Benchmark for LaBSiO5 (P31)

Lattice constant c. Calculations give 6.784 Å with HSE06 and 6.801 Å with r2SCAN. Experiment gives 6.717 Å and 6.758 Å (diffraction).

Volume. Calculations give 11.48 Å³/atom with r2SCANh, 11.51 Å³/atom with HSE06 and 11.54 Å³/atom with r2SCAN. In the lab it is 11.33 Å³/atom (diffraction).

Lattice constant a. Calculations give 6.846 Å with r2SCAN and 6.834 Å with HSE06. Experiment gives 6.874 Å and 6.815 Å (diffraction).